Simulation summary

crystal  symmetry  case  expt.  method  result
Re3Rh5  Pmm2  -  -  MACE-MPA-0 (machine-learned potential)  Voigt–Reuss–Hill shear modulus 144.2 GPa; modulus of elasticity (Hill average) 375.8 GPa
β-quartz SiO2  -  -0.8% isotropic strain within the (10-10) plane  unstrained SiO2 (P6222): volume = 13.23 Å³/atom (diffraction)  MACE-MPA-0 (machine-learned potential)  volume per atom 13.9 Å³/atom